ordered AlP0.5As0.5 in Pmn2_1; GGA-PBEsol; a 3.936 angstrom; lattice parameter b 13.62 angstrom; unit-cell edge length c 6.459 angstrom; mass per unit volume 3.066 g/cm^3; mean nearest-neighbour (NN) spacing 2.390 angstrom; distance from arsenic to the closest atom in its first coordination shell 2.437 angstrom
ReNiSn in F-43m; rMS-RPBEl; magnetic moment per atom 0.83 μB/atom
AuCu2Li in I-4m2; vdW-DF3-opt1; volume 13.0 A^3/atom
B1 ScP; TPSS; volume 18.7 A^3/atom; vs experiment: volume = 18.74 Å³/atom (diffraction)